crystal  symmetry  method  result  measured
2H-NbS2  -  r²SCAN  formation energy per atom -1.2 eV per atom  NbS2 (phase not stated): formation enthalpy = -356 kJ/mol (298.15 K)
BaNi12Si6  R-3m  r²SCAN  crystallographic density D_x 6.67 g/cm^3; formation energy ΔE_cp relative to the most competing phases 74 meV atom⁻¹; energy of cohesion 4.96 eV per atom; DOS at E_F 0.58 per eV per atom  -
RbScS2  R-3m  r²SCAN  cell volume per atom 24 A^3/atom  volume = 23.98 Å³/atom (293 K, diffraction)
Rb3BAs2  C2/c  HSE06  net spin moment 0.0 μB per atom  -